- bismuth ruthenium aluminum oxide Bi$_2$RuAlO$_6$ (space group P4/mmm, No. 123): CHGNet 0.3.0 (machine-learned potential) cell volume per atom 12 Å³/atom
- TiO2-II (space group Pbcn), -0.5% uniaxial strain along [001]: DFT-LDA cell volume per atom 10 Å³/atom [experimental value: unstrained TiO2 (P42/mnm): volume 10.40 Å³/atom (diffraction)]
- ordered PbZr$_{0.5}$Ti$_{0.5}$O$_{3}$ (space group Pmm2), -1% biaxial strain in the (001) plane: MACE-MPA-0 (machine-learned potential) (remark: doubtful: it relaxed to a cell whose proportions differ from the given one's by over 8%) cell volume per atom 15 Å³/atom
- Ge$_{3}$Ni$_{5}$ (space group C2/c), -3% biaxial strain in the (100) plane: LAK cell volume per atom 12 Å³/atom
- CoNi5Al6 (space group P2/m), -2.4% biaxial strain in the (001) plane: EAM (force field) cell volume per atom 11 Å³/atom
- SrHfO3 (space group Imma): MACE-MPA-0 (machine-learned potential) cell volume per atom 14 Å³/atom
- Co$_{6}$InLa$_{12}$ (space group Im$\bar{3}$): DFT (PBE) cell volume per atom 28 Å³/atom
- Ba$_{2}$O$_{6}$RuZr (space group C2/m): MACE-MPA-0 (machine-learned potential) cell volume per atom 15 Å³/atom
- ordered TaW$_{0.5}$Mo$_{0.5}$Si$_{4}$ (space group Cmm2), -3% biaxial strain in the (100) plane: MACE-MPA-0 (machine-learned potential) cell volume per atom 13 Å³/atom
- Fe$_{2}$Mo (space group P6$_{3}$/mmc), +3% biaxial strain in the (10-10) plane: DFT (PBEsol) (remark: doubtful) cell volume per atom 12 Å³/atom
- La2Y2Lu2O9 (space group P3m1), +1.2% uniaxial strain along [0001]: MACE-MPA-0 (machine-learned potential) cell volume per atom 14 Å³/atom
- Al$_{4}$AuGe$_{2}$Nd (space group R$\bar{3}$m), -1% biaxial strain in the (10-10) plane: DFT (PBE) cell volume per atom 21 Å³/atom